DFT results

formula, symmetry, system, functional, remark, result, measured
YRu2Li3, P6/mmm, -, r2SCAN, -, ΔHf 0.12 eV per atom, -
NaAuO2, Cmcm, +1% uniaxial strain along [010], PET-OMat-S (machine-learned potential), -, "E_strain 0.405 meV per atom; σ (uniaxial, tension positive) 0.806 GPa", -
monoclinic Ba1 Bi1 Cu1 S3, No. 11, -, r2SCAN+D3(BJ), -, computed E_gap 1.15 eV, -
Ca3Al3Si2TaO14, P321, -, MACE-MPA-0 (machine-learned potential), -, ΔHf -3.20 eV per atom, -
tetragonal Al5 Ni4 Ta1, No. 123, -, BLYP, doubtful: it includes the strain energy of another functional's geometry, ΔHf -0.55 eV per atom, -
hexagonal Mn3 O1, No. 182, on the lattice of Mn3N, PBEsol+DMFT, -, largest long-lived d-shell local moment in the paramagnetic state 1.696 μB; instantaneous d-shell moment (maximum over sites) 2.598 μB; quasi-particle mass in units of the bare band mass 3.938, -
triclinic Cd1 Cu4 S4 Se4 Si2 Zn1, No. 1, +1% uniaxial strain along [010], r2SCAN, -, computed Eg (direct) 1.133 eV, -
Ba2Nb5O9, P4/mmm, +1.5% biaxial strain in the (100) plane, PBEsol, -, V/N 13.4 Å3/atom, unstrained Ba2Nb5O9 (P4/mmm): volume 13.29 Å³/atom (diffraction)
orthorhombic Au1 Cr2 N1, No. 59, -, PET-OMat-S (machine-learned potential), not the ground state, V/N 12.1 Å3/atom, -
tetragonal Mo4 Ni1 Ti5, No. 123, -, PET-OMat-S (machine-learned potential), -, GH 15.91 GPa; Hill Young's modulus EH 46.22 GPa; C11 206.3 GPa; C12 151.6 GPa; C13 131.2 GPa; C33 216.9 GPa, -
triclinic H3 S2, No. 1, -, r2SCAN+D3(BJ), -, GH 4.44 GPa; Hill Young's modulus EH 11.60 GPa; Voigt-Reuss-Hill Poisson ratio ν_VRH 0.306, -
BaSrIn4O8, Pm, at 4 GPa, r2SCAN, -, directional harmonic mean hole mass ⟨1/mh*⟩⁻¹ 1.442 m₀, -
Sn4Si9C, Cm, -, r2SCAN, -, V/N 21.7 Å3/atom, -
rhombohedral Ba1 Ca1 Zn2, No. 160, -, PBEsol, -, ΔHf -0.16 eV per atom, -
tetragonal Ga1 Sr1 Zn3, No. 107, "+1.5% biaxial strain in the (110) plane, other dimensions held", LDA, -, average DOS within approximately ±0.2 eV of the Fermi level 0.465 states/eV per atom, -
orthorhombic As2 Co1 Rh1, No. 31, -, LDA, doubtful: it includes the strain energy of another functional's geometry, ΔHf -0.39 eV per atom, -